DFT results

AlGa3N4 (Pmm2) was studied in HSE06, where its calculated smallest direct gap equals 3.543 eV. As measured, AlGa3N4 (alloy, P63mc) has a band gap of 3.95 eV (film, 106 nm, 300 K, spectroscopic ellipsometry).
Within MS-B86bl, CsRb2Ir3S6 (Cm) (-2% biaxial strain in the (001) plane) is found to have an E(ε) − E(0) of 10.94 meV per atom and a mean in-plane stress σ∥ (positive = tensile) of -3.980 GPa.
Within PBEsol, HfPt2Ga (P63/mmc) is found to have a lowest zone-centre optic mode frequency (negative when imaginary) of 62.89 cm⁻¹.
Within r2SCAN, TlLaSTe (R3m) is found to have a mass density of 6.190 g/cm3, an average nearest-neighbor distance ⟨dNN⟩ of 3.094 angstrom, a unit-cell parameter a of 4.470 angstrom, a lattice parameter c of 23.39 angstrom and an average Tl-site bond length (6 nearest neighbors) of 3.428 angstrom.
Within HSE06, Be4GeSn (R-3m) is found to have a calculated VBM–CBM gap of 0.00 eV.
CaLa2AgAl3Ge2 (Amm2) was studied in HSE06, where its formation energy per atom equals -0.61 eV per atom.
Within HSE06+D3(BJ), black P (Cmce) (-0.75% uniaxial strain parallel to [100]) is found to have a mean density of states in a window of roughly ±0.2 eV centred on EF of 0.018 states/eV per atom, an E(ε) − E(0) of 0.558 meV per atom and a uniaxial stress (tension positive) of -1.341 GPa.
ZnMoO4 (P21/c) was studied in r2SCAN (remark: doubtful: the cell may not be fully relaxed), where its average high-frequency dielectric constant equals 2.313.
K2RbScI6 (R3) was studied in PBEsol (remark: without LO-TO splitting), where its maximum zone-center phonon frequency (no LO-TO splitting) equals 200 cm⁻¹.
Within LAK, LaPtZn (P-6m2) is found to have a mean density of states in a window of roughly ±0.2 eV centred on EF of 0.653 states/eV per atom and an average Fermi velocity of 4.733 10⁵ m/s.
Within r2SCAN, LiCdGaTe3 (Cm) is found to have a bulk modulus B0 of 32 GPa.
Within PET-MAD-S 1.6 (machine-learned potential), BaRaSr4S6 (C2/m) is found to have a transverse acoustic velocity vT in polycrystalline form of 2.699 km s⁻¹ and a θD from elastic constants of 287.7 K.
Nb2W (C2/m) was studied in optB88-vdW, where its mean density of states in a window of roughly ±0.4 eV centred on EF equals 0.930 states/eV per atom.
TiTaAl4 (Amm2) was studied in WC, where its calculated VBM–CBM gap equals 0.00 eV.
Within PBEsol+D3(BJ), Li2SiSe3 (Cc) is found to have a calculated VBM–CBM gap of 2.50 eV.
Within r2SCAN+SOC, V3WGa2C2 (P3m1) is found to have a mean density of states in a window of roughly ±0.2 eV centred on EF of 0.534 states/eV per atom.
Within QSGW, KMgBi (P4/nmm) (P = 8 GPa) is found to have a calculated VBM–CBM gap of 2.13 eV. As measured, KMgBi (P4/nmm) at ambient pressure has a band gap of 0.02 eV (single crystal, 5.2 K, scanning tunnelling spectroscopy).
ZnSnF6 (R-3) was studied in r2SCAN (remark: doubtful: two programs disagree under PBEsol), where its unit-cell parameter a equals 5.139 angstrom and its lattice parameter c equals 13.94 angstrom. Experimentally, it has a = 5.216, c = 13.801 Å (diffraction).
Within SevenNet-0+D3(BJ) (machine-learned potential), Li2ZrO3 (Cmmm) is found to have a formation energy per atom of -2.79 eV per atom. When Li2ZrO3 (C2/c) is measured, the formation enthalpy is -1760.2 kJ/mol (298.15 K).
NiTiAl2 (P3m1) was studied in HSE12+SOC, where its calculated VBM–CBM gap equals 0.00 eV.
Within r2SCAN+rVV10, Ge2As2S5 (P-3m1) is found to have a V/N of 19.9 A^3/atom.
CsKCu2Cd2S4 (Cmm2) was studied in PBEsol, where its average high-frequency dielectric constant equals 5.173 and its static refractive index n(0) averaged over directions equals 2.274.
Within SCAN+rVV10, AlB2-type MgB2 ([1-100], [11-20] shear strain component = +4.5%) is found to have a mean density of states in a window of roughly ±0.2 eV centred on EF of 0.209 states/eV per atom, an average Fermi velocity of 8.892 10⁵ m/s, an E(ε) − E(0) of 11.31 meV per atom and a shear stress of 8.361 GPa.
Ba2Ir2Zn (R-3m) was studied in r2SCAN (remark: without LO-TO splitting), where its maximum zone-center phonon frequency (no LO-TO splitting) equals 225 cm⁻¹.